When BaMn3CuAs3 [Cmmm] is calculated with r2SCAN, the volume per atom is 21 Å3/atom.

When monoclinic strontium osmium technetium oxide Sr3Os2Tc2O12 [Pm] is calculated with r2SCAN, the volume per atom is 13 Å3/atom.

When LuNiSb (F-43m) is measured, the volume is 20.04 Å³/atom (diffraction). When MgAgAs-type LuNiSb is calculated with PBE, the volume per atom is 21 Å3/atom.

When hexagonal sodium zinc nitride NaZnN [P63/mmc] is calculated with r2SCAN, the volume per atom is 14 Å3/atom.

When monoclinic bismuth cobalt hafnium oxide Bi2CoHfO6 [P21/c] is calculated with r²SCAN+U, the volume per atom is 13 Å3/atom.

In experiments on LiCo2Ge (Fm-3m), the volume is 11.41 Å³/atom (diffraction). We ran r2SCAN on LiCo2Ge [Fm-3m] and found that its volume per atom is 11 Å3/atom.

Measurements on FePO4 (P3121) find a volume of 13.94 Å³/atom (diffraction). When cubic ferric orthophosphate [I-43d] is calculated with r²SCAN+U, the volume per atom is 17 Å3/atom.

When rhombohedral zinc iron oxide ZnFe3O6 [R-3] is calculated with r²SCAN+U, the volume per atom is 10 Å3/atom.

When tetragonal potassium rhodium antimonide KRhSb [P4/nmm] is calculated with r2SCAN, the volume per atom is 32 Å3/atom.

When K2NaGaAs2 (Ibam) is measured, the volume is 27.31 Å³/atom (diffraction). When orthorhombic potassium sodium gallium arsenide K2NaGaAs2 [Ibam] is calculated with rev-vdW-DF2, the volume per atom is 27 Å3/atom.

Measurements on KSnAs (P63mc) find a volume of 31.13 Å³/atom (diffraction). We ran vdW-DF3-opt2 on hexagonal potassium tin arsenide KSnAs [P63mc] and found that its volume per atom is 31 Å3/atom.

When orthorhombic manganese nickel arsenide MnNiAs [Cmc21] is calculated with r2SCAN, the volume per atom is 14 Å3/atom.

We ran r2SCAN on orthorhombic scandium tungsten boride ScWB4 [Immm] and found that its volume per atom is 9 Å3/atom.

When rhombohedral manganese zirconium oxide MnZrO3 [R3c] is calculated with r²SCAN+U, the volume per atom is 12 Å3/atom.

When trigonal CuRhP2S6 [P-31c] is calculated with r²SCAN+rVV10, the volume per atom is 19 Å3/atom.

We ran r2SCAN on tetragonal thorium nitride bromide [P4/nmm] (non-spin-polarized) and found that its volume per atom is 22 Å3/atom.

We ran r2SCAN on tetragonal Rb3Au2 intermetallic [P4/mbm] and found that its volume per atom is 40 Å3/atom.

We ran r2SCAN on SrCaFe2O5 [P4/mmm] and found that its volume per atom is 12 Å3/atom.

When trigonal potassium hexafluorochromate(IV) [P-3m1] is calculated with r²SCAN+rVV10, the volume per atom is 14 Å3/atom.

We ran r2SCAN on orthorhombic La2NbSiN5 [Ima2] and found that its volume per atom is 13 Å3/atom.

When hexagonal Ca3La3Lu3Ir intermetallic [P63/mmc] is calculated with r2SCAN, the volume per atom is 35 Å3/atom.

We ran r2SCAN on rhombohedral lithium cobalt antimonide LiCo2Sb6 [R-3] and found that its volume per atom is 21 Å3/atom.

When orthorhombic UB2N4 [C222] is calculated with r2SCAN, the volume per atom is 9 Å3/atom.

When monoclinic Li4(PO4)F [P21] is calculated with r2SCAN, the volume per atom is 10 Å3/atom.

When In(TeO3)Cl (P21/c) is measured, the volume is 16.45 Å³/atom (293 K, diffraction). We ran r²SCAN+rVV10 on monoclinic In(TeO3)Cl [P21/c] and found that its volume per atom is 16 Å3/atom.

We ran PBE on orthorhombic yttrium osmium boride YOsB2 [Pnma] and found that its volume per atom is 13 Å3/atom.

Experimentally, BaHgO2 (P6322) has a volume of 20.59 Å³/atom (diffraction). When hexagonal barium mercury oxide BaHgO2 [P63/mmc] is calculated with r²SCAN+rVV10, the volume per atom is 23 Å3/atom.

We ran r2SCAN on tetragonal Hf7Ti5Sb4As2 [P-4m2] and found that its volume per atom is 19 Å3/atom.

When tetragonal iron cobalt thallium arsenide FeCoTlAs2 [P4/nmm] is calculated with r2SCAN, the volume per atom is 20 Å3/atom.

We ran r2SCAN on hexagonal Mn3Ru3GeAs2 [P-62m] and found that its volume per atom is 15 Å3/atom.

We ran r2SCAN on monoclinic Fe2(NH3)2S3 [C2] and found that its volume per atom is 15 Å3/atom.

When C2I [Pmma] is calculated with r2SCAN, the volume per atom is 20 Å3/atom.